Calculated properties

GaAl3N4 (R3m) / LAK / theoretical minimum direct energy gap 4.100 eV [measured: Al0.75Ga0.25N (alloy, wurtzite, P63mc): band gap 5.25 eV (film, 300 K, deep-UV photoluminescence)]
MgO₆Sc₂Si (R3̄) / evGW0@r2SCAN / theoretical minimum direct energy gap 7.771 eV
Mg₂PbSn₂Te₅ (I4mm), uniaxially strained by +2% along [110] / M06-SX / theoretical minimum direct energy gap 1.026 eV
Bi₂IInS₄ (C2/m), +1.5% equibiaxial strain in (001) / HSE06 / theoretical minimum direct energy gap 2.083 eV
NbO₁₀Ta₃ (Cm), +1.6% (001) biaxial strain, out-of-plane dimension fixed / GW (G0W0@r2SCAN) / theoretical minimum direct energy gap 3.086 eV
CuLa₃Se₇Sn (P6₃) / AM05 / theoretical minimum direct energy gap 1.410 eV
PtS₄Sn (C2/m), fixed SnPtSe₄ cell / HSE06 / theoretical minimum direct energy gap 2.232 eV
CuSbSr (P6₃/mmc) / HSE06 / theoretical minimum direct energy gap 1.076 eV
C₈H₆Se₂ (P2₁/c), pressure: 2 GPa / MGGAC / theoretical minimum direct energy gap 2.813 eV
C2N4O4Te3 (C2/c), -2.4% uniaxial strain along [010] / HSE06+D3 / theoretical minimum direct energy gap 1.264 eV / total energy per atom referenced to zero strain 1.923 meV/atom / σ (uniaxial, tension positive) -1.132 GPa
HgPb₅Se₃Te₃ (P3m1) / PBEsol / theoretical minimum direct energy gap 0.570 eV
C₁₄H₁₀N₄ (P1̄) / r2SCAN+D4 / theoretical minimum direct energy gap 2.613 eV
HfO₆PtSr₂ (C2/m), pressure: 10 GPa / HSE06 / theoretical minimum direct energy gap 3.722 eV
C₂N₂S₃ (Pnma), fixed C₂N₂Se₃ cell / evGW@r2SCAN / theoretical minimum direct energy gap 6.037 eV
AgAuGa₂Se₄ (I4̄) / HSE06 / theoretical minimum direct energy gap 0.811 eV
rock-salt SnTe, uniaxially strained by +1% along [111] / HSE06 / theoretical minimum direct energy gap 0.325 eV / median optical excitation energy 1.681 eV [measured: unstrained SnTe (Fm-3m): band gap 0.3 eV (0 K)]